First-principles data

crystal	symmetry	system	expt.	functional	remark	result
orthorhombic CoB (cobalt monoboride)	No. 63	-	CoB (Pnma): volume 7.86 Å³/atom (diffraction)	TM	-	volume 7.6 Å³/atom
hexagonal Ru$_{3}$Mo	No. 194	-	-	DFT-HSE06	without LO-TO splitting	top optical phonon 256 cm-1
CuNiP	F-43m	-	-	PET-OMat-S (machine-learned potential)	-	shear modulus (Hill average) 49.38 GPa; Young's modulus (Hill average) 133.3 GPa; elastic constant C11 200.6 GPa; elastic constant C12 121.2 GPa; elastic constant C44 57.13 GPa; Poisson's ratio (Hill average) 0.350
tetragonal ordered Cs$_{0.5}$Rb$_{0.5}$NaS	No. 99	-	-	DFT-HSE06	-	computed smallest direct gap 3.438 eV
monoclinic ordered BeTe$_{0.5}$S$_{0.5}$	No. 10	-	-	rVV10	-	bulk modulus 34 GPa
beta-molybdenum digermanide	No. 139	shear strain of +1.5% between the [001] and [100] directions	-	MS-B86bl	-	density of states within about 0.2 eV of the Fermi level 0.183 states/eV per atom; mean Fermi velocity 4.080 10⁵ m/s; energy relative to the unstrained cell 2.132 meV/atom; shear stress 2.779 GPa
tetragonal Pb$_{2}$ScTaO$_{6}$ (lead scandium tantalum oxide)	No. 123	lattice fixed to that of Pb$_{2}$AlTaO$_{6}$	-	DFT-HSE06	-	mean distance to the nearest neighbour 2.082 Å; mean distance from the Sc site to its 6 nearest neighbours 1.986 Å
monoclinic NiWO$_{4}$ (nickel tungsten oxide)	No. 13	(010) in-plane biaxial strain of -0.75%	-	SCAN+rVV10	not the ground state	net moment 0.33 μB/atom